DFT results

NbTe5 in Cmcm
functional: HSE06 with spin-orbit coupling
bandgap calculated using HSE06 with SOC: 0.00 eV
topological bandgap E$_{g}$,topo (HSE06): 0.00 eV

LiBr·H$_{2}$O in Cmcm
functional: DFT-r2SCAN
cell volume per atom: 12.7 Å³ per atom
measured: volume 12.80 Å³/atom (diffraction)

Pd$_{4}$Li$_{3}$Sb in Im-3m
functional: r2SCAN+rVV10
density: 8.20 g/cc
energy relative to competing phases: -34 meV per atom
cohesive energy (E$_{coh}$): 3.74 eV/atom
DOS at the Fermi level: 0.14 per eV per atom

Sn$_{2}$Se$_{3}$ in Pnma
functional: r2SCAN+rVV10
κ$_{ph}$,a (300 K, r2SCAN BTE): 0.66 W m⁻¹ K⁻¹
lattice thermal conductivity along the b axis at 300 K (BTE, r2SCAN): 2.93 W m⁻¹ K⁻¹
c-axis phonon thermal conductivity κ$_{ph}$ at T = 300 K (Boltzmann transport equation, r²SCAN meta-GGA): 0.52 W m⁻¹ K⁻¹
thermal-conductivity-weighted median phonon mean free path at 300 K from r2SCAN BTE calculations: 10.4 nm
isotopically pure average lattice thermal conductivity at 300 K (r2SCAN, BTE): 1.39 W m⁻¹ K⁻¹
four-phonon (4ph) share of scattering among the phonons responsible for heat transport at 300 K from the Peierls–Boltzmann equation in r2SCAN: 13.3 %